Simulation summary

La4Se2Br3 (P-3m1) was studied in r2SCAN+rVV10, where its work function of the most stable termination of the lowest-energy surface equals 3.90 eV.
Measurements on UNi2Ge2 (I4/mmm) find a volume of 15.96 Å³/atom (diffraction). Within DFT-r2SCAN, UNi2Ge2 (No. 139) is found to have an average volume per atom of 16.1 Å³ per atom.
Within DFT-r2SCAN, a neutral vacant Fe site in FePd4 (No. 87) (Fe-rich) is found to have a formation energy E_f of 1.72 eV.
As measured, SrSiO3 (Pm-3m) has a bulk modulus of 211 GPa (diamond-anvil cell P-V data). δ′-SrSiO3 was studied in DFT-r2SCAN, where its bulk modulus B equals 86 GPa.
the Ba17PbCr12S36 (310) surface (No. 5) was studied in DFT-r2SCAN, where its surface energy per unit area equals 0.58 J/m2.
Within a constant relaxation time in r2SCAN with spin-orbit coupling, LiBiTe2 (No. 166) (temperature: 300, doping: 20) is found to have a Seebeck coefficient at 300 K and an electron concentration of 10²⁰ cm⁻³ in the constant relaxation time approximation of -70 uV/K and a Seebeck coefficient at 300 K and a hole concentration of 10²⁰ cm⁻³ in the constant relaxation time approximation of 165 uV/K.
Within DFT-r2SCAN, HfPtGe (No. 62) is found to have an E_f of -0.96 eV atom⁻¹.
Within DFT-r2SCAN, CoGa6Sn2 (P-62m) is found to have an average volume per atom of 18.8 Å³ per atom.
Sc2NiAs (No. 38) was studied in RPA on RPBE's orbitals, for r2SCAN+rVV10's lowest face, where its RPA surface energy equals 1.37 J/m2.
the Ga2TeS2 (100) surface (No. 9) was studied in r2SCAN+rVV10 (remark: may be polar), where its surface energy per unit area equals 0.46 J/m2.
Within r2SCAN with the RPA's correction, a neutral vacant Pt site in Li3Pt (No. 225) is found to have a Pt vacancy formation energy with RPA correction of 1.61 eV.
B20 CoSi (slab: large) was studied in RPBE (remark: −0.47 eV on another face), where its RPBE-calculated oxygen adsorption energy ΔE_O* equals -0.04 eV.
Tl2MoF5 (No. 15) was studied in r2SCAN+U, where its elongation of the crystal's equilibrium form equals 1.75, its flatness of the Wulff polyhedron equals 1.214, its percentage area of the main crystallographic form in the equilibrium habit equals 37 %, its average surface energy of the equilibrium crystal shape equals 0.24 J/m2, its E_form (5 nm NP) equals -2.366 eV atom⁻¹ and its equilibrium crystal shape (ECS) sphericity Ψ equals 0.85.
Within DFT-HSE06, SrAl2Si2O8 (C2/c) is found to have a calculated smallest direct gap of 6.55 eV.
Within DFT-r2SCAN, AcMgGa2 (No. 62) is found to have an average formation energy E_f for a vacancy set of 1.72 eV.
Sn2Sb2Te5 (No. 164) was studied in DFT (LDA), where its bulk modulus B equals 47 GPa.
Al12Si (No. 204) was studied in DFT-r2SCAN, where its density equals 2.71 g/cm³, its decomposition energy ΔEd (compound minus competing phases) equals 128 meV atom⁻¹, its E_coh equals 3.55 eV atom⁻¹ and its N(EF) equals 0.41 per eV per atom.
BaSnTeO6 (No. 149) was studied in DFT-r2SCAN, where its bulk modulus B equals 94 GPa.
the Ni4SiP (114) surface (No. 62) was studied in DFT-r2SCAN, where its r²SCAN ΔE_ads(H) equals -0.68 eV, its r²SCAN ΔE_ads(N) equals -0.03 eV and its E_ads(H) − E_ads(N) (r2SCAN) equals -0.654 eV.
Within DFT-r2SCAN, Al2Ge2O7 (No. 15) is found to have a modulus of rigidity (G) of 67 GPa and a Young modulus of 171 GPa.
Within r2SCANh, Ag4Ir3Nb(SO4)8 (No. 12) is found to have an E_f of -1.21 eV atom⁻¹.
Within r2SCAN+rVV10, Cs8Cu16AuV7Se32 (No. 1) is found to have a density of 5.17 g/cm³, a decomposition energy ΔEd (compound minus competing phases) of 29 meV atom⁻¹ and an E_coh of 3.85 eV atom⁻¹.
Within DFT-r2SCAN, Zn2ScSbO6 (R3) is found to have an E_f of -2.14 eV atom⁻¹.
the HgZn3S4 (110) surface (No. 215) was studied in r2SCAN+rVV10, where its surface energy per unit area equals 0.58 J/m2.
The (001) surface of CaAg2Bi2 (P4/nmm) was studied in r2SCAN+rVV10, where its surface energy per unit area equals 0.55 J/m2.
Within r2SCAN+U, the Mg3Ni3MnO8 (100) surface (No. 12) is found to have a surface energy per unit area of 2.28 J/m2.
Within DFT-r2SCAN, Ag2HgSiSeS3 (No. 7) is found to have a modulus of rigidity (G) of 15 GPa and a Young modulus of 40 GPa.
Within G0W0@r2SCAN, CdCN2 (No. 166) is found to have a calculated difference between the direct and fundamental G0W0 band gaps without excitonic effects of 0.02 eV.
Within DFT-r2SCAN, GdYPt (No. 62) is found to have an average volume per atom of 25.4 Å³ per atom.
Within DFT-r2SCAN, C15 YIr2 is found to have a minimum site-exchange energy of two unlike atoms of 4.57 eV.
BiInTe (Pbam) was studied in r2SCAN+rVV10, where its modulus of rigidity (G) equals 12 GPa and its Young modulus equals 30 GPa.
K2MgSnTe4 (I-42m) was studied in DFT-HSE06, where its calculated smallest direct gap equals 1.78 eV.